Computed values

compound  symmetry  case  theory  remark  result  experiment
La₄Cu₄O₄SSe₃  No. 99  -  TASK  -  calculated bandgap energy 2.33 eV  -
chalcopyrite AgGaTe₂  -  -  optB88-vdW  without LO-TO splitting  highest optical phonon frequency at Γ 190 1/cm  -
YAl₂Ge₂  No. 164  -  r²SCAN+rVV10  -  V/N 20.5 Å³ per atom  volume = 20.52 Å³/atom (diffraction)
GaAl₂BAs₄  No. 156  at the lattice parameters of GaAl₂BP₄  PBEsol  -  calculated bandgap energy 0.26 eV  -
Li4Cl3Br  Pm-3m  -  PBEsol  -  E_f -1.82 eV per atom  -
BeCN₂  No. 119  2.5 GPa  evGW0@PBEsol  -  calculated bandgap energy 6.33 eV  -
ZrAs₂O₆F₂  No. 164  at the lattice parameters of ZrP₂O₆F₂  HSE06+D3  -  calculated bandgap energy 6.23 eV  -
Ag₂Zn₂In₂TeSe₅  No. 1  -  HISS  doubtful  hole eff. mass (directional harmonic avg.) 0.321 m_0  -
In₂GeS  No. 166  -  r²SCAN+SOC  -  calculated bandgap energy 0.00 eV  -
BaIr₂Sb₂  No. 139  -  LDA  without LO-TO splitting  highest optical phonon frequency at Γ 208 1/cm  -
CdZn₄Se₄Te  No. 160  -  HSE06  -  calculated minimum direct band gap 0.670 eV; hole eff. mass (directional harmonic avg.) 0.329 m_0  -
TiNbVBi  I4/mmm  +1% biaxial strain in the (100) plane  PBEsol  without LO-TO splitting  highest optical phonon frequency at Γ 246 1/cm  -